First-principles data

Within LDA, face-centered cubic Au is found to have a single-crystal elastic constant C44 of 47.40 GPa, a ν_VRH of 0.428, a v_L (polycrystal) of 3.315 km s⁻¹, a polycrystalline transverse sound velocity of 1.174 km s⁻¹ and a Debye temperature from elastic constants of 155.1 K. Experiment gives Au (Fm-3m) a C44 of 42 GPa (fcc, 298 K), a Poisson's ratio of 0.44 (polycrystal, 295 K), a longitudinal speed of sound of 3240 m/s (293 K, hard drawn), a transverse speed of sound of 1220 m/s and a Debye temperature of 165 K (low-temperature value).
Li2ZrWO6 (space group #83) was studied in MACE-MPA-0 (machine-learned potential), where its single-crystal elastic constant C44 equals 47.60 GPa.